DFT results

According to DFT-LDA, Rb$_4$OSe (P4/mmm, No. 123) has a lowest optical phonon frequency at Γ (imaginary shown as negative) of 36.41 cm⁻¹.
At the GGA-PBEsol level, Cs2AgPBr6 (Fm-3m) shows a theoretical E$_{gap}$ of 0.25 eV.
According to DFT-LDA, BaZn$_3$Si (R3m, No. 160) has a formation energy of 0.03 eV/atom.
According to GGA-PBEsol, TiMnRhGe (F$\bar{4}$3m, No. 216) (+1.6% equibiaxial strain in (001)) (remark: doubtful: the gap is so narrow that the bands may be crossed or inverted) has a theoretical E$_{gap}$ of 0.02 eV.
At the DFT-LDA level, NaLaSeS (C2/m, No. 12) shows a formation energy of -1.83 eV/atom.
In experiments on SrZrO3 (Pnma), the volume is 13.79 Å³/atom (diffraction). According to rigid-ion Morse (force field), strontium zirconium trioxide (Imma, No. 74) has a volume per atom of 14.1 A^3/atom.
At the GGA-PBEsol level, TiCuAl$_4$ (P4/mmm, No. 123) shows a bulk modulus B of 89 GPa.
According to rVV10, AgGaSSe (C2/m) (on the lattice of InGaSSe) has a density of states within about 0.2 eV of the Fermi energy of 0.523 states/eV per atom.
According to r²SCAN, NbV3Ni8 (Immm) (+1% biaxial strain in the (001) plane, other dimensions held) has a density of states within about 0.4 eV of the Fermi energy of 0.664 states/eV per atom, a strain energy E$_s$ of 3.922 meV per atom and an average in-plane stress (tensile positive) of 5.186 GPa.
According to PET-OMAD-S (machine-learned potential), HgBe$_4$SSe$_4$ (R3m, No. 160) has a volume per atom of 18.2 A^3/atom.
At the rev-vdW-DF2 level, ordered In$_{0.75}$Ga$_{0.25}$As$_{0.5}$P$_{0.5}$ (Pmm2, No. 25) shows a volume per atom of 26.4 A^3/atom.
According to r²SCAN, Pd2MgCu3 (P4/mmm) (remark: without LO-TO splitting) has a highest phonon wavenumber at q = 0 (without LO–TO splitting) of 284 cm⁻¹.
At the GGA-PBEsol level, LaPdMnGe$_2$ (I$\bar{4}$m2, No. 119) (+2% equibiaxial strain in (110)) shows a lowest optical phonon frequency at Γ (imaginary shown as negative) of 69.24 cm⁻¹.
At the r²SCAN level, carborundum (I2$_1$2$_1$2$_1$, No. 24) (at a pressure of 5 GPa) shows a d$_{max}$ from C to its first coordination shell of 1.616 Å and a (V − V$_0$)/V$_0$ of -2.507 %.
At the DFT-LDA level, Ti$_3$Se$_5$S (P31m, No. 157) (remark: doubtful: it includes the strain energy of another functional's geometry) shows a TiSe$_2$–TiS$_2$ mixing energy (P$\bar{3}$m1 endmembers as reference) of -0.105 meV per atom.
According to vdW-DF2, RbInSe (Cmcm) (+2% uniaxial strain along [010]) (remark: doubtful: the gap is so narrow that the bands may be crossed or inverted) has a theoretical E$_g$ (direct) of 0.129 eV.